{"compound": "SrTiN2", "space_group": "P4/nmm", "method": "PBE", "elastic modulus C33 [GPa]": 179.3, "elastic modulus C44 [GPa]": 53.74, "ν_VRH": 0.315}
{"compound": "Mo4SSeTe6", "space_group": "Pm", "system": "+0.5% uniaxial strain along [010]", "method": "LDA", "calculated bandgap [eV]": 0.29}
{"compound": "ordered Sn0.25Ge0.625Si0.125", "space_group": "P3m1", "method": "PBEsol", "lattice constant a [Å]": 4.142, "lattice constant c [Å]": 13.61, "density ρ [g/cm^3]": 5.162, "mean distance to the closest neighbouring atom [Å]": 2.518, "shortest center-to-vertex distance in the Si coordination polyhedron [Å]": 2.497, "d_max from Si to its first coordination shell [Å]": 2.590}
{"compound": "CuSn2ZnO4", "space_group": "P4mm", "system": "at 0.5 GPa", "method": "PBE+D3(BJ)", "N(E) within ~0.2 eV of EF [states/eV per atom]": 0.231}
{"compound": "Si2GeSn", "space_group": "P-4m2", "system": "-2.4% biaxial strain in the (001) plane", "method": "LDA", "strain perpendicular to the (001) plane [%]": 1.973}
{"compound": "TiPbCSn", "space_group": "Pmm2", "method": "PBE", "N(E) within ~0.2 eV of EF [states/eV per atom]": 0.584, "DOS spin polarization near EF [%]": -14.90, "max. atomic spin moment ms [Bohr magnetons]": 0.886}
{"compound": "silicon", "space_group": "C2/m", "system": "-0.8% biaxial strain in the (001) plane", "method": "GFN1-xTB (tight binding)", "softest optical mode frequency at q = 0 (negative if unstable) [cm-1]": 87.39}
{"compound": "GeBiSbSe4", "space_group": "I-4m2", "method": "PBEsol", "ΔEf [eV per atom]": -0.19}
{"compound": "Pb3ZnSnS5", "space_group": "I4mm", "method": "PET-OMAD-S (machine-learned potential)", "ΔEf [eV per atom]": -0.49}
{"compound": "W4Ti", "space_group": "R-3m", "method": "PET-OMat-S (machine-learned potential)", "polycrystalline shear modulus in the Voigt-Reuss-Hill approximation [GPa]": 88.13, "Young's modulus (Voigt–Reuss–Hill average) [GPa]": 236.8, "elastic modulus C11 [GPa]": 367.0, "elastic modulus C12 [GPa]": 195.1, "elastic modulus C13 [GPa]": 194.8, "elastic modulus C33 [GPa]": 362.7}
{"compound": "yttrium orthoaluminate", "space_group": "R32", "system": "-1% uniaxial strain along [0001]", "method": "SCAN", "calculated bandgap [eV]": 4.74}
{"compound": "Hf2ZrC3", "space_group": "Immm", "method": "PBEsol", "ΔEf [eV per atom]": -1.00}
{"compound": "ordered Ge0.75Si0.25", "space_group": "P3m1", "system": "-1.5% uniaxial strain along [0001], other dimensions held", "method": "HSE06", "calculated bandgap [eV]": 0.53}
{"compound": "ordered In1.5Ga0.5O3", "space_group": "R3", "method": "HSE06@PBE", "calculated lowest direct bandgap [eV]": 2.709}
{"compound": "NaLaSi4", "space_group": "Pmmm", "method": "PBE", "N(E) within ~0.2 eV of EF [states/eV per atom]": 0.505}
{"compound": "alpha-PbO", "space_group": "P4/nmm", "system": "+0.75% biaxial strain in the (001) plane", "observed": "unstrained PbO (P4/nmm): smallest direct gap = 2.84 eV (300 K, optical absorption)", "method": "PBE0@PBE", "calculated lowest direct bandgap [eV]": 3.977}
{"compound": "FeCoB", "space_group": "Ima2", "system": "-0.75% biaxial strain in the (001) plane", "method": "LDA", "average volume per atom [Å³ per atom]": 8.2}
{"compound": "hcp Sc", "space_group": "P63/mmc", "method": "PBEsol", "N(E) within ~0.2 eV of EF [states/eV per atom]": 1.913, "mean magnitude of the group velocity on the Fermi surface [10⁵ m/s]": 2.451}
{"compound": "defect chalcopyrite HgIn2Te4", "observed": "volume = 33.81 Å³/atom (diffraction)", "method": "PBEsol", "average volume per atom [Å³ per atom]": 34.3}
{"compound": "MgAs2TiS6", "space_group": "R3", "method": "PET-OMat-S (machine-learned potential)", "elastic modulus C44 [GPa]": 12.05}
{"compound": "ordered Si0.5Ge0.5", "space_group": "P3m1", "system": "+2% biaxial strain in the (0001) plane", "method": "mBJ", "calculated lowest direct bandgap [eV]": 0.845}
{"compound": "TiPdGe2", "space_group": "Pmn21", "system": "+2.25% shear strain between [001] and [100]", "method": "PBEsol", "N(E) within ~0.2 eV of EF [states/eV per atom]": 0.353, "strain energy per atom [meV per atom]": 0.476, "shear stress [GPa]": 0.417}
{"compound": "molybdenum mononitride", "space_group": "P-62m", "observed": "MoN (P63mc): volume = 10.01 Å³/atom (diffraction)", "method": "PBEsol", "average volume per atom [Å³ per atom]": 10.6}
{"compound": "Ge2SbAlTe5", "space_group": "P3m1", "system": "+2% biaxial strain in the (0001) plane, other dimensions held", "method": "rev-vdW-DF2", "remark": "doubtful: the gap is so narrow that the bands may be crossed or inverted", "calculated bandgap [eV]": 0.13}
{"compound": "TaCo", "space_group": "Pm-3m", "method": "PET-OMat-S (machine-learned potential)", "remark": "not the ground state", "average volume per atom [Å³ per atom]": 14.6}
{"compound": "manganese selenide", "space_group": "R-3m", "method": "LAK", "max. atomic spin moment ms [Bohr magnetons]": 4.368}
{"compound": "WSiC2", "space_group": "P3m1", "system": "-2.4% biaxial strain in the (10-10) plane", "method": "PBE", "N(E) within ~0.2 eV of EF [states/eV per atom]": 0.359, "strain energy per atom [meV per atom]": 20.86, "avg. in-plane stress (+ = tension) [GPa]": -11.75}
{"compound": "MoO3", "system": "sheet", "method": "HSE06@PBE", "calculated bandgap [eV]": 3.24}
{"compound": "ordered Ge0.125Si0.875", "space_group": "Cm", "method": "BLYP", "calculated lowest direct bandgap [eV]": 1.124}
{"compound": "TiCoSi", "space_group": "P-62m", "system": "+1% biaxial strain in the (0001) plane", "method": "PBE", "average volume per atom [Å³ per atom]": 13.1}
{"compound": "Na2Zn2CSe", "space_group": "P4mm", "system": "+2.4% uniaxial strain along [001]", "method": "RPBE+D3", "reciprocal of the direction-averaged inverse hole effective mass [m_e]": 0.807}
{"compound": "rock-salt cadmium sulfide", "system": "+3% biaxial strain in the (001) plane", "observed": "unstrained CdS (F-43m): volume = 24.81 Å³/atom (diffraction)", "method": "MACE-MPA-0 (machine-learned potential)", "average volume per atom [Å³ per atom]": 21.6}